First-principles data

crystal; symmetry; case; measured; theory; remark; result
Ta2Nb2C2TeS; Pmm2, orthorhombic; -; -; PBE; -; "unit-cell parameter a 3.108 angstrom; b-axis lattice constant 3.235 angstrom; cell parameter along the c axis 11.88 angstrom; density ρ 10.16 g/cc; average nearest-neighbor distance 2.393 angstrom; shortest C–X distance (X in the first shell) 2.251 angstrom"
ordered Si1.5Ge0.5C; P3m1, trigonal; at 1.5 GPa; -; GFN1-xTB (tight binding); -; volume 14.9 Å³ per atom
AlCl3; C2/m; +2.4% biaxial strain in the (001) plane; -; PBE+D3; -; "directionally averaged hole effective mass (harmonic mean) 1.693 m₀; E(ε) − E(0) 7.619 meV atom⁻¹; mean in-plane normal stress in the tension-positive convention 2.151 GPa"
FeC2N2Te2; C2/m, monoclinic; -; -; LDA; -; "directionally averaged hole effective mass (harmonic mean) 1.408 m₀; modulus of rigidity (Hill average) 18.93 GPa; VRH Young's modulus 48.02 GPa; ν_VRH 0.268"
Sn2GeSeTe2; P-3m1, trigonal; +1.2% shear strain between [0001] and [1-100]; -; PBE; -; calculated VBM–CBM gap 0.00 eV
NaAgLi2H8N4; C2, monoclinic; +2.4% uniaxial strain along [001]; -; PBEsol; -; "unit-cell parameter a 7.844 angstrom; b-axis lattice constant 10.08 angstrom; cell parameter along the c axis 5.490 angstrom; density ρ 2.241 g/cc; average nearest-neighbor distance 1.308 angstrom; shortest N–X distance (X in the first shell) 1.031 angstrom"
NbSSe; P6_3mc, hexagonal; on the lattice of MoSSe; -; PBE+D3(BJ); -; B0 69 GPa
SnSSe; Cc, monoclinic; +1.6% uniaxial strain along [010]; -; LDA; doubtful; directionally averaged hole effective mass (harmonic mean) 0.516 m₀
bcc iron; Im-3m, cubic; -; ordered moment = 2.22 μB (bcc, for Fe, polarised neutron diffraction); LDA; -; "N(E) within ~0.2 eV of EF 1.043 states/eV per atom; Fermi-surface average of vF 4.201 10⁵ m/s; spin polarization near the Fermi level 30.14 %; largest on-site spin moment 1.920 μB"
ZnSc2O4 spinel; -; -; -; PBE; -; electron band mass 0.42 m₀
MnB4; Immm; spins alternating (110) planes; -; PBE; doubtful: it includes the strain energy of another functional's geometry; energy relative to the FM-initialized state 50.11 meV per Mn atom
In4AlGaAs2Sb4; Cm, monoclinic; -1% biaxial strain in the (010) plane; -; PBEsol; -; "maximum distance from Al to its first-shell neighbors 2.657 angstrom; strain along the (010) plane normal 0.703 %"
SbInP2; Cm, monoclinic; -; -; PBEsol; -; E_form 0.10 eV atom⁻¹
monoclinic sodium carbonate; -; +3.6% biaxial strain in the (100) plane, other dimensions held; -; PBE; doubtful; directionally averaged hole effective mass (harmonic mean) 3.221 m₀
CdMgZn2Se4; P-42m; -; -; PBE; doubtful; static k value 10.0
InAlO3; P6_3/mmc, hexagonal; at 6 GPa; -; PBE; without LO-TO splitting; highest optical phonon frequency at Γ 773 cm-1
ω-molybdenum; -; -; -; PBEsol; -; "N(E) within ~0.2 eV of EF 1.278 states/eV per atom; Fermi-surface average of vF 4.294 10⁵ m/s"
ZrSiC2; P3m1; -; -; MACE-MPA-0 (machine-learned potential); without LO-TO splitting; highest optical phonon frequency at Γ 712 cm-1
MoSe2 (molybdenum diselenide); -; nanosheet, -1% biaxial strain in its plane; -; revPBE; -; wavenumber of the lowest-lying optical phonon at the Brillouin zone centre (negative if imaginary) 154.9 cm-1
ordered Hf0.75Zr0.25O2; Cmmm, orthorhombic; -; -; WC; doubtful: it includes the strain energy of another functional's geometry; E_form -3.62 eV atom⁻¹
CrB-type scandium monosilicide; Cmcm, orthorhombic; -; -; SevenNet-0 (machine-learned potential); -; wavenumber of the lowest-lying optical phonon at the Brillouin zone centre (negative if imaginary) 76.29 cm-1
fluorite-type cobalt disilicide; -; at 12 GPa; -; PBE; -; wavenumber of the lowest-lying optical phonon at the Brillouin zone centre (negative if imaginary) 364.1 cm-1
SrCd2P2; P-3m1, trigonal; -; a = 4.338 Å (powder, Guinier X-ray diffraction); PBEsol; -; "unit-cell parameter a 4.315 angstrom; cell parameter along the c axis 7.189 angstrom; density ρ 5.364 g/cc; average nearest-neighbor distance 2.712 angstrom"
Sc2In3GaN6; P4mm, tetragonal; -; -; PBE; -; volume 12.1 Å³ per atom